Simulation summary

We ran DFT-PBE on Y2Sc2GaN5 in I4/mmm (on the lattice of Y2Sc2InN5) and found that its average nearest-neighbour interatomic distance is 2.211 Å and its Ga-site bond length averaged over the 6 nearest neighbours is 2.284 Å.
We ran DFT-PBE on Ba2TiSnO6 in Fm-3m and found that its formation energy per atom is -2.60 eV atom⁻¹.
We ran PET-OMat-S (machine-learned potential) on ordered In0.25Sc0.75N in P4/mmm and found that its C44 is 130.5 GPa, its Poisson's ratio (Voigt–Reuss–Hill average) is 0.222, its aggregate compressional wave velocity VP is 8.094 km s⁻¹, its speed of sound (shear waves, polycrystal) is 4.841 km s⁻¹ and its Debye temperature from elastic constants is 698.0 K.
When the zinc hafnium tin oxide Zn2HfSnO6 in R3 is calculated with DFT-PBEsol, the calculated Eg (direct) is 2.401 eV.
We ran DFT-PBE on 2H-tungsten(IV) telluride and found that its electron band mass is 0.42 m_0.
We ran DFT-PBE on Nb4Co7Cu intermetallic in P2/m and found that its mean atomic volume is 12.8 Å³ per atom.
We ran DFT (LDA) on ordered Cd0.25Mg0.75S0.25Se0.75 in R3m and found that its ρ_calc is 3.777 g/cm³, its average nearest-neighbour interatomic distance is 2.490 Å, its cell parameter a is 8.267 Å, its cell length c is 10.12 Å and its Mg-site bond length averaged over the 4 nearest neighbours is 2.515 Å.
When ordered AlSe0.5S0.5 in P-6m2 (+1.5% equibiaxial strain in (0001)) is calculated with PBE+D3(BJ), the cell parameter a is 3.691 Å, the cell length c is 15.86 Å, the ρ_calc is 2.930 g/cm³, the average nearest-neighbour interatomic distance is 2.397 Å, the shortest S–neighbor distance in the first coordination shell is 2.353 Å and the longest center-to-vertex distance in the S coordination polyhedron is 2.353 Å.
When wurtzite magnesium telluride ((11-20) biaxial strain, ε∥ = +2.4%, ε⊥ = 0) is calculated with DFT-PBE, the average nearest-neighbour interatomic distance is 2.855 Å, the shortest Te–neighbor distance in the first coordination shell is 2.855 Å and the longest center-to-vertex distance in the Te coordination polyhedron is 2.875 Å.
When cubic lead(II) zirconate (with the lattice vectors of BaZrO3) is calculated with HSEsol, the calculated band gap Eg is 3.38 eV.
We ran PBE+D3(BJ) on 1T-stannic selenide (-1.2% equibiaxial strain in (0001)) and found that its cell parameter a is 3.789 Å, its cell length c is 6.076 Å, its ρ_calc is 6.082 g/cm³, its average nearest-neighbour interatomic distance is 2.714 Å, its shortest Sn–neighbor distance in the first coordination shell is 2.714 Å and its longest center-to-vertex distance in the Sn coordination polyhedron is 2.714 Å. In the lab, unstrained SnSe2 (CdI2 type (C6), P-3m1) shows a = 3.811 Å. In the lab, unstrained SnSe2 (trigonal, P-3m1) shows a density of 6.01 g/cm³.
We ran PBE0 on cerous phosphate (CePO4) in P6_222 and found that its maximum spin magnetic moment on a single atom is 0.977 μB.
We ran DFT (r2SCAN) on Ge2Si in I-4m2 (-1% biaxial strain in the (110) plane) (remark: without LO-TO splitting) and found that its ω_max(Γ) is 413 cm-1.
When the indium aluminum phosphide InAl2P3 in P3m1 is calculated with DFT (LDA), the mean atomic volume is 21.6 Å³ per atom.
When ordered Mg0.5Cd0.25Zn0.25O in Pm (-1.6% equibiaxial strain in (001)) is calculated with revPBE+D3(BJ), the electron band mass is 0.26 m_0.
We ran MACE-MPA-0 (machine-learned potential) on a sheet of GeSb2STe3 (-0.8% uniaxial strain along a shortest lattice vector) and found that its E_strained − E_unstrained is 0.275 meV per atom and its uniaxial membrane stress (negative in compression) is -0.507 N/m.
We ran WC on Hf2ZrC3 in I4/mmm and found that its D(E) averaged from about 0.2 eV below to about 0.2 eV above EF is 0.139 states/eV per atom.
When the aluminum tantalum nitride Al3Ta3N8 in P-6 (at 15 GPa) is calculated with PET-OMAD-S (machine-learned potential), the mean atomic volume is 12.6 Å³ per atom.
We ran PET-OMat-S (machine-learned potential) on L12 InAg3 and found that its mean atomic volume is 19.0 Å³ per atom. Experiment gives InAg3 (Pm-3m) a volume of 17.79 Å³/atom (diffraction).
When ordered PbS0.25Se0.25Te0.5 in P2/m (sheared by +1.8% between the [100] and [010] axes) is calculated with DFT-PBE, the calculated band gap Eg is 0.55 eV.
When K2SrNiN6O12 in Fm-3 (at 1.5 GPa) is calculated with DFT-PBEsol, the mean atomic volume is 12.3 Å³ per atom. Measurements on K2SrNiN6O12 (Fm-3) at ambient pressure find a volume of 13.18 Å³/atom (diffraction).
When hcp Ru in P63/mmc (+1% biaxial strain in the (0001) plane) is calculated with optB88-vdW (remark: without LO-TO splitting), the ω_max(Γ) is 254 cm-1.
When Ti3NbC2Si2 in Pmm2 is calculated with PET-OMAD-S (machine-learned potential), the frequency of the lowest Γ-point optical mode (negative values denote imaginary frequencies) is 100.8 cm-1.
We ran DFT-PBEsol on the chromium nickel boride CrNi2B3 in Amm2 and found that its cell parameter a is 8.794 Å, its b is 2.951 Å, its cell length c is 7.391 Å, its ρ_calc is 6.988 g/cm³ and its average nearest-neighbour interatomic distance is 1.954 Å.